First-principles data

Pb3Hg2S5 [I4/mmm] / GGA-PBEsol (remark: without LO-TO splitting) / highest zone-center phonon frequency 287 cm⁻¹
Eu2GeN2O2 [P-3m1] / SevenNet-0 (machine-learned potential) (remark: without LO-TO splitting) / highest zone-center phonon frequency 811 cm⁻¹
Y8C2BiAs3 [Amm2] / PET-OMat-S (machine-learned potential) (remark: without LO-TO splitting) / highest zone-center phonon frequency 544 cm⁻¹
CdZnSe2 [P3m1], -3.6% biaxial strain in the (0001) plane / r2SCAN meta-GGA (remark: without LO-TO splitting) / highest zone-center phonon frequency 218 cm⁻¹
Pb3MgS4 [Cmmm] / GGA-PBEsol (remark: without LO-TO splitting) / highest zone-center phonon frequency 260 cm⁻¹
BaWPO6 [P312] / GGA-PBEsol (remark: without LO-TO splitting) / highest zone-center phonon frequency 789 cm⁻¹
MnB2 [P6/mmm] / GGA-PBEsol (remark: not the ground state; without LO-TO splitting) / highest zone-center phonon frequency 889 cm⁻¹
PdAu5Ag4 [Cmmm] / GGA-PBEsol (remark: without LO-TO splitting) / highest zone-center phonon frequency 179 cm⁻¹
COS [R3m] / HSE06+D3 (remark: without LO-TO splitting) / highest zone-center phonon frequency 2103 cm⁻¹ [experimental value: COS (R3m): highest zone-centre phonon = 2004 cm⁻¹ (film, 65 K, infrared transmission at normal incidence)]
PuMg2 [Fd-3m] / DFT-LDA (remark: without LO-TO splitting) / highest zone-center phonon frequency 366 cm⁻¹
Hf5Pt3 [P-4m2] / PET-MAD-S 1.6 (machine-learned potential) (remark: without LO-TO splitting) / highest zone-center phonon frequency 224 cm⁻¹
CsOsF6 [R-3m] / SevenNet-0 (machine-learned potential) (remark: without LO-TO splitting) / highest zone-center phonon frequency 617 cm⁻¹
alpha-Mg2V2O7, -2% strain applied along the [010] axis / GGA-PBEsol (remark: without LO-TO splitting) / highest zone-center phonon frequency 993 cm⁻¹
VNi2Al [P4/mmm], +2% equibiaxial strain in (001) / HSE06 hybrid DFT (remark: without LO-TO splitting) / highest zone-center phonon frequency 331 cm⁻¹
MgTe [F-43m] / GGA-PBEsol (remark: without LO-TO splitting) / highest zone-center phonon frequency 238 cm⁻¹ [experimental value: MgTe (phase not stated): zone-centre TO phonon = 235 cm⁻¹ (300 K, Raman spectroscopy)]
Fr2HfF6 [P-3m1] / PET-MAD-S 1.6 (machine-learned potential) (remark: without LO-TO splitting) / highest zone-center phonon frequency 555 cm⁻¹
CuNbSe3 [R-3] / MACE-MPA-0 (machine-learned potential) (remark: without LO-TO splitting) / highest zone-center phonon frequency 194 cm⁻¹
Sc6PtAl2 [P-62m] / MACE-MPA-0 (machine-learned potential) (remark: without LO-TO splitting) / highest zone-center phonon frequency 209 cm⁻¹
C10H10Cl2HgN6O2 [P-1], pressure: 3 GPa / rVV10 (remark: without LO-TO splitting) / highest zone-center phonon frequency 3393 cm⁻¹
Ba3NbFe2S9 [P-3m1] / GGA-PBEsol (remark: without LO-TO splitting) / highest zone-center phonon frequency 410 cm⁻¹
B6NSb5 [Pmm2] / GGA-PBEsol (remark: without LO-TO splitting) / highest zone-center phonon frequency 906 cm⁻¹
NaLiNb2S4 [P-3m1] / r2SCAN meta-GGA (remark: without LO-TO splitting) / highest zone-center phonon frequency 432 cm⁻¹
AlNbO4 [P2_12_12] / optPBE-vdW (remark: without LO-TO splitting) / highest zone-center phonon frequency 803 cm⁻¹
Mg2SiTe4 [I-42m] / SevenNet-l3i5+D3(BJ) (machine-learned potential) (remark: without LO-TO splitting) / highest zone-center phonon frequency 385 cm⁻¹
HoKSe2 [R-3m] / PET-OMat-S (machine-learned potential) (remark: without LO-TO splitting) / highest zone-center phonon frequency 172 cm⁻¹
LuCr4Cu3O12 [Im-3] / GGA-PBEsol (remark: without LO-TO splitting) / highest zone-center phonon frequency 603 cm⁻¹
Hf4CrFe3 [P4/mmm] / PET-OMat-S (machine-learned potential) (remark: without LO-TO splitting) / highest zone-center phonon frequency 238 cm⁻¹
IrCo2Ni2Si10 [R3m] / MACE-MPA-0 (machine-learned potential) (remark: without LO-TO splitting) / highest zone-center phonon frequency 359 cm⁻¹
In4AlP3Bi2 [I-4m2] / MACE-MPA-0 (machine-learned potential) (remark: without LO-TO splitting) / highest zone-center phonon frequency 295 cm⁻¹
ZnHfNbC [P2/m] / MACE-MPA-0 (machine-learned potential) (remark: without LO-TO splitting) / highest zone-center phonon frequency 535 cm⁻¹
CoIn2Ni9 [P4/mmm] / MACE-MPA-0 (machine-learned potential) (remark: without LO-TO splitting) / highest zone-center phonon frequency 251 cm⁻¹
NaBe4As3 [R-3m] / SevenNet-l3i5 (machine-learned potential) (remark: without LO-TO splitting) / highest zone-center phonon frequency 513 cm⁻¹